Calculated properties

1T-SnSe2 | SG4 (remark: doubtful: it includes the strain energy of another functional's geometry) | E_f: -0.38 eV/atom [expt.: formation enthalpy = -120 kJ/mol, or -0.43 eV/atom (298 K, thermochemical tables)]
MgY4Zn2Al (space group R-3m) | SG4 | E_f: -0.29 eV/atom
LiIrO2 (space group R-3m) | r2SCAN+D3(BJ) | E_f: -1.21 eV/atom
V6AlZn (space group Amm2) | r2SCAN | E_f: -0.10 eV/atom
La2C2N4ClF (space group Pm) | vdW-DF2 | E_f: -1.71 eV/atom
Cr3Si-type Ti3Pt | r2SCAN | E_f: -0.70 eV/atom
C3GeSi10 (space group R3m) | PBEsol | E_f: 0.35 eV/atom
SrMgAu2Si2 (space group P-3m1) | LDA | E_f: -0.56 eV/atom
Ag2SnGeTe4 (space group Fmm2) | r2SCAN+D3(BJ) (remark: doubtful: it includes the strain energy of another functional's geometry) | E_f: -0.07 eV/atom
Sn2ZrF8 (space group C2/m) | HSE06 (remark: doubtful: it includes the strain energy of another functional's geometry) | E_f: -3.01 eV/atom
Cu2SnGeP4 (space group I-4) | PBEsol | E_f: -0.04 eV/atom
RuRhGaGe (space group F-43m) | r2SCAN | E_f: -0.43 eV/atom
Ti2GaSb3 (space group P-4m2) | r2SCAN | E_f: -0.42 eV/atom
Y2OsAgC (space group P4/mmm) | MS-PBEl | E_f: -0.38 eV/atom
Ti3Ta3C4Si2 (space group P3m1) | HSE06 (remark: doubtful: it includes the strain energy of another functional's geometry) | E_f: -0.85 eV/atom
NaLi3Se2 (space group P-4m2) | HSE06 (remark: doubtful: it includes the strain energy of another functional's geometry) | E_f: -1.30 eV/atom
HfV3S6 (space group R-3) | r2SCAN | E_f: -1.12 eV/atom
Ir2CuAl (space group P4mm) | PBEsol | E_f: -0.19 eV/atom
Ag2PbSeTe2 (space group Cmc2_1) | BEEF-vdW (remark: doubtful: it includes the strain energy of another functional's geometry) | E_f: -0.06 eV/atom
Pb2Zn3S3Se2 (space group R3m) | PET-MAD-S 1.6 (machine-learned potential) | E_f: -0.70 eV/atom
Pb3MgS2Se2 (space group R-3m) | HSE06 | E_f: -0.77 eV/atom
Hf2TeSe4S2 (space group C2) | r2SCAN+rVV10 | E_f: -1.09 eV/atom
L21 MnCu2Al | PBEsol | E_f: -0.11 eV/atom
Nb2WVC4 (space group P3m1) | PBEsol | E_f: -0.18 eV/atom